We ran r2SCANh on monoclinic Li5AuO4 (C2/m) and found that its volume is 10.0 Å³ per atom.
When NiNbN2 (C2/m) is calculated with r2SCAN+rVV10, the energy above competing phases is 196 meV/atom and the states at Fermi level is 0.07 per eV per atom.
When tetragonal tribarium silicate (I4/mcm) is calculated with PBE0, the band gap by PBE0 is 5.75 eV.
When orthorhombic lanthanum yttriate is calculated with derived from the RPA on formation and cohesion (on PBEsol's orbitals), the formation energy per O atom by the RPA is -6.17 eV.
We ran DFT-HSE06 on tetragonal CsLaTiO4 (P4/nmm) and found that its formation energy is -3.00 eV per atom.
Experiment gives Na4SiO4 (hexagonal) a density of 2.5 g/cm³. We ran DFT-r2SCAN on orthorhombic tetrasodium orthosilicate (Fddd) and found that its density is 2.61 g/cm³, its energy above competing phases is 25 meV/atom and its cohesive energy is 4.51 eV/atom.
When triclinic Si3I3Cl5 (P1) is calculated with r2SCAN+D4, the calculated least direct gap is 2.16 eV.
When Cs2AgBiBr6 (Fm-3m) is measured, the smallest direct gap is 2.5 eV (film, optical absorption). When Cs2AgBiBr6 (cubic double perovskite, Fm-3m) is measured, the band gap is 2.3 eV (powder, UV-Vis absorption). When Cs2AgBiBr6 (Cmcm) is calculated with HSEsol, the calculated least direct gap is 1.43 eV, the calculated band gap with spin-orbit coupling is 0.85 eV, the density is 5.00 g/cm³ and the energy above competing phases is 27 meV/atom.
We ran DFT-PBE on BaZr(BO3)2 (R-3c) and found that its density is 4.26 g/cm³, its energy above competing phases is -24 meV/atom and its cohesive energy is 6.87 eV/atom.
As measured, BaSnS2 (P21/c) has a density of 4.6298 g/cm³ (monoclinic, from X-ray cell). When monoclinic BaSnS2 (P21/c) is calculated with r2SCAN+rVV10, the density is 4.62 g/cm³, the energy above competing phases is -15 meV/atom and the cohesive energy is 4.49 eV/atom.
We ran r2SCAN+U on rhombohedral Fe3VO6 (R3) (gap: HSE06, wavelength: 589, thickness: 500) and found that its calculated Kane energy of the transition across the least direct gap is 0.07 eV.
In the lab, Cs2Hg6S7 (P42nm) shows a volume of 27.62 Å³/atom (215 K, diffraction). When Cs2Hg6S7 (P42nm) is calculated with HSEsol, the volume is 28.1 Å³ per atom.